Calculated properties

Formula, Space group, Method, Remark, Result, lab value
tetragonal triberyllium diphosphide, I-42d, diffusion Monte Carlo on cohesion (with LDA's fixed nodes), -, cohesive energy by diffusion Monte Carlo 3.64 eV per atom, -
monoclinic Cu2SiS3, -, r²SCAN, -, electronic permittivity by r2SCAN 7.90, -
BaSrNp2O6, Cmmm, r²SCAN, -, volume 17 Å³ per atom, -
monoclinic NaMoSbO6, P21, "the learned potential PET-MAD, at its own relaxed structure and not DFT's", -, "volume, as a learned potential alone relaxes it 12.04 Å³ per atom; formation energy, as a learned potential alone relaxes it -1.833 eV per atom; energy above rivals, as a learned potential alone relaxes it 71 meV per atom", -
trigonal Ba6Mn2PdTe3O18, P-3m1, r2SCAN+U, -, theoretical band gap 0.3 eV, -
monoclinic LiV2O4, Cm, r2SCAN+U, -, largest atomic moment 1.38 μB; magnetisation 0.50 T, -
monoclinic Co4O5, C2/m, r2SCAN+U, -, theoretical band gap 1.2 eV, -
orthorhombic CuCrO(AsO4), Pnma, r²SCAN, -, magnetic moment 0.2 μB per atom, -
tetragonal ordered K0.5Na0.5InPo2, P4/mcc, r2SCAN+rVV10, -, density 6.80 g/cm³; energy above competing phases 0 meV/atom; cohesive energy 2.77 eV/atom, -
cubic VRuP, F-43m, r²SCAN, -, volume 15 Å³ per atom, -
orthorhombic LiMnVO4, Cmcm, r2SCAN+U, -, volume 11 Å³ per atom, "volume 11.45 Å³/atom (297 K, diffraction)"
tetragonal dimanganese silicate, I-42d, r2SCAN+U, -, density 3.88 g/cm³, Mn2SiO4 (Pnma): density 4.05 g/cm³
triclinic C8H6O4S2, P-1, r2SCAN+D4, -, density 1.74 g/cm³; energy above competing phases 175 meV/atom, -
monoclinic Eu2VI4Br2, C2/m, GGA-PBE, -, density 4.40 g/cm³; energy above competing phases 32 meV/atom; cohesive energy 3.28 eV/atom, -
monoclinic RbGe3AsS5, C2, HSE, -, theoretical band gap 2.0 eV, -
orthorhombic MgPtAu4, Amm2, r²SCAN, -, shear modulus 34 GPa; Young's modulus 96 GPa, -
orthorhombic Y3Mn5Fe, Imma, r²SCAN, the magnetic order is undecided, magnetic moment 0.0 μB per atom, -
tetragonal Li2CaC3, I4/mmm, r2SCAN+rVV10, -, density 2.20 g/cm³; cohesive energy 4.97 eV/atom, -
rhombohedral Sr3Cr2Re2O12, R3m, r²SCAN, -, largest atomic moment 2.20 μB; magnetisation 0.20 T; size of the spin polarisation at Fermi level 100 %; lead of parallel spins over the best other order 22.5 meV per magnetic atom, -
alpha-CaAlF5, C2/c, r²SCAN, -, shear modulus 40 GPa; Young's modulus 105 GPa, -
tetragonal BaPbV2O6, I4mm, r²SCAN, -, volume 14 Å³ per atom, -
rhombohedral Na2TiPoO6, R-3, r²SCAN, -, volume 12 Å³ per atom, -
orthorhombic W3IrB3, Cmcm, r²SCAN, -, bulk modulus 353 GPa, -
orthorhombic UNiSi2, Cmcm, r²SCAN, -, density 8.93 g/cm³; energy above competing phases -65 meV/atom; cohesive energy 5.52 eV/atom; states at Fermi level 0.56 per eV per atom, -
rhombohedral BiGe3Te2, R-3m, r2SCAN+D4, -, formation energy 0.0 eV per atom, -
hexagonal strontium sulphate, P6222, "PBEsol, Reuss's bound at 300 K", -, Reuss bulk modulus at 300 K by PBEsol 51 GPa, SrSO4 (Pnma): bulk modulus 63 GPa (100 K)
monoclinic KLa2CuS6, C2/c, r2SCAN+rVV10, -, formation energy -1.6 eV per atom, -
monoclinic CsRb2TaTe5, P21, r2SCAN+rVV10, -, density 5.54 g/cm³; energy above competing phases 28 meV/atom; cohesive energy 3.45 eV/atom; states at Fermi level 0.37 per eV per atom, -
cubic Hg2ScAlF6, Fm-3m, r²SCAN, -, volume 13 Å³ per atom, -
orthorhombic EuMgPt, Pnma, r²SCAN, -, shear modulus 29 GPa; Young's modulus 76 GPa, -
orthorhombic Na3CrO7, Cmm2, GGA-PBE, -, formation energy -1.4 eV per atom, -
TiWCl6, C2, r2SCAN+U, -, density 3.57 g/cm³; energy above competing phases 6 meV/atom, -